Computed values

WMoO6, sheet, +3% biaxial strain in its plane by hybrid DFT (HSE06) → theoretical lowest direct bandgap 1.602 eV
double perovskite strontium magnesium tungstate (I4/m, tetragonal), -3% equibiaxial strain in (001) by DFT (r2SCAN) → theoretical lowest direct bandgap 3.682 eV; vs lab value: unstrained Sr2MgWO6 (I4/m): optical gap = 3.6 eV (at room temperature, from the onset of optical absorption)
Y2SrTiO6 (R32) by DFT-PBEsol → theoretical lowest direct bandgap 2.399 eV
ordered WSe$_{0.5}$Te$_{1.5}$ (P3m1, trigonal), at a pressure of 3 GPa by HSE06@PBE → theoretical lowest direct bandgap 1.484 eV